DFT results

DFT (PBEsol) predicts that AlPtWTi [P4mm] has a density of 12.52 g/cm^3, an average nearest-neighbour interatomic distance of 2.676 Å, a lattice parameter a of 3.169 Å, a c of 5.996 Å and a mean distance between the tungsten site and the 14 closest atoms of 2.870 Å.
hybrid DFT (HSE06) gives Ga6PAs2Sb3 [Pm] (remark: doubtful: the step to a band edge, which was taken from another method's bands, may not hold here) a computed minimum direct band gap of 0.497 eV.
SCAN gives Sr3VMnO8 [R3m] a maximum local spin moment of 1.640 Bohr magnetons.
LDA (VWN) predicts that ZrS2 [Fm-3m] has a Fermi velocity averaged over the Fermi surface of 3.471 10⁵ m/s.
DFT (r2SCAN) gives NiAs-type CrSb (ferromagnetic configuration) a volume of 21.1 Å³ per atom. Experiment gives CrSb (P63/mmc) a volume of 19.88 Å³/atom (diffraction).
DFT (PBEsol) predicts that Ni3Co4Mn [P-4m2] (biaxial ε∥ = +3%, (100) plane) has a DOS within ~0.2 eV of EF of 0.984 states/eV per atom, a spin polarization near the Fermi level of -44.15 %, a maximum local spin moment of 3.106 Bohr magnetons and an average in-plane stress (tensile positive) of 6.550 GPa.
vdW-DF-C09 gives BiGaMg10 [C2] (remark: doubtful: the k-mesh, or the interpolation on it, may be too coarse) a DOS within ~0.4 eV of EF of 0.416 states/eV per atom.
MACE-MPA-0 (machine-learned potential) predicts that CoPt3Ge2Si2 [Pm] has a modulus of rigidity (Hill average) of 63.82 GPa and a Young's modulus E in the Hill approximation of 170.5 GPa.
DFT (PBE) gives CrAl3 [Pm-3m] a density of 3.717 g/cm^3, an average nearest-neighbour interatomic distance of 2.759 Å, a lattice parameter a of 3.902 Å and a mean distance between the aluminum site and the 12 closest atoms of 2.759 Å.
PET-OMat-S (machine-learned potential) gives SnZrSr2O6 [P4/m] (biaxial ε∥ = -1%, (110) plane) a volume of 13.8 Å³ per atom.
DFT (PBE) predicts that Si2CGe [R3m] has a DOS within ~0.2 eV of EF of 0.167 states/eV per atom.
DFT (PBE) predicts that Ba2SbPO6 [Fm-3m] has a volume of 13.6 Å³ per atom.
DFT (r2SCAN) predicts that SnHfTe2Se2 [C2] (+1.5% strain along [100], no Poisson relaxation) (remark: doubtful) has a hole effective mass (harmonic mean over directions) of 0.731 m_e.
optB88-vdW gives AgLiS2 [Pnnm] a me* of 0.49 m_e.
LDA (VWN) predicts that TaC [P6_3mc] has a DOS within ~0.2 eV of EF of 0.359 states/eV per atom.
DFT (PBEsol) predicts that V2TiNaO6 [Cm] has a formation energy from the elements of -2.52 eV per atom.